Simulation summary

zinc blende cadmium(II) telluride / DFT-PBE / V/N 35.9 A^3/atom; vs lab value: volume 34.01 Å³/atom (diffraction)
TiTaV2O8 in P2/m, No. 10 / PET-OMat-S (machine-learned potential) / V/N 11.0 A^3/atom
Nb3In in Pm-3n, No. 223 / TPSS / V/N 18.7 A^3/atom; vs lab value: volume 18.64 Å³/atom (diffraction)
ordered In0.8Ga0.2P0.6As0.4 in P1, No. 1 / PET-OMAD-S (machine-learned potential) / V/N 25.4 A^3/atom
Si3As3N in P63/m, No. 176 / DFT-PBEsol / V/N 20.1 A^3/atom
anatase-type ZrO2 in I41/amd / DFT-PBE / V/N 14.6 A^3/atom; vs lab value: ZrO2 (P21/c): volume 11.70 Å³/atom (diffraction)
AuCu in P-6m2 / DFT (r2SCAN) / V/N 14.9 A^3/atom; vs lab value: AuCu (P4/mmm): volume 14.39 Å³/atom (diffraction)
wurtzite CuCl in P63mc / PET-OMAD-S (machine-learned potential) / V/N 18.5 A^3/atom; vs lab value: volume 21.25 Å³/atom (diffraction)
AlIn in P4/mmm / DFT (LDA) / V/N 20.5 A^3/atom
Ni2InSb in Pmn21, No. 31 / DFT-PBEsol / V/N 16.0 A^3/atom
LiNCO in Cm / MACE-MPA-0+D3(BJ) (machine-learned potential) / V/N 11.5 A^3/atom
titania in I-42d, No. 122 / rigid-ion Morse (force field) / V/N 23.3 A^3/atom; vs lab value: TiO2 (P42/mnm): volume 10.41 Å³/atom (diffraction)
ordered Sc0.5In0.5N in P4/mmm, No. 123 / r2SCAN+D3(BJ)-ATM / V/N 12.0 A^3/atom
corundum-type Ti2O3 in R-3c / SevenNet-l3i5 (machine-learned potential) / V/N 10.6 A^3/atom; vs lab value: volume 10.53 Å³/atom (diffraction)
ordered Zn0.5Cd0.5GeAs2 in I-4, No. 82 / DFT-PBEsol / V/N 23.7 A^3/atom
Ba2TiSnO6 in Fm-3m, No. 225 / PET-OMAD-S+D3(BJ) (machine-learned potential) / V/N 13.0 A^3/atom
Nb2AsP in Pc / SevenNet-0 (machine-learned potential) / V/N 17.1 A^3/atom
Ag2CuSb in Pmn21, No. 31 / DFT-PBEsol / V/N 17.3 A^3/atom
La2NiO4 in Fmmm, No. 69 / PBE+U (remark: doubtful: the cell isn't fully relaxed) / V/N 14.6 A^3/atom; vs lab value: La2NiO4 (Cmce): volume 13.46 Å³/atom (diffraction)
ordered Mg0.5Hg0.5Te in P-4m2, No. 115 / RPBE / V/N 36.5 A^3/atom
Ti2SiO6 in C2 / DFT-PBE / V/N 17.9 A^3/atom
S-MgCuAl2 / DFT (r2SCAN) / V/N 16.2 A^3/atom; vs lab value: volume 16.55 Å³/atom (diffraction)
BiBa3N in P63/mmc, No. 194 / SevenNet-0 (machine-learned potential) / V/N 35.7 A^3/atom
YLuAl2O6 in R32, No. 155 / DFT-PBEsol / V/N 9.9 A^3/atom
Cu4Al3 in R-3m, No. 166 / DFT-PBEsol / V/N 13.2 A^3/atom
In3Al2BP3Sb3 in P31m / DFT-PBEsol / V/N 25.1 A^3/atom
ordered SrZr0.5Ti0.5O3 in P4/m, No. 83 / DFT-PBEsol / V/N 12.8 A^3/atom
ordered W0.5Mo0.5O3 in Pm, No. 6 / rev-vdW-DF2 / V/N 12.7 A^3/atom
PdPtSi2 in Pmc21, No. 26 / MACE-MPA-0 (machine-learned potential) / V/N 15.0 A^3/atom
ZrSnS4 in P2/m / PET-OMat-S+D3(BJ) (machine-learned potential) / V/N 22.3 A^3/atom
PbZrS3 in Pnma, No. 62 / DFT (LDA) / V/N 22.3 A^3/atom; vs lab value: volume 23.63 Å³/atom (diffraction)
Pd3PtGe2Si2 in Pm / DFT-PBE / V/N 16.0 A^3/atom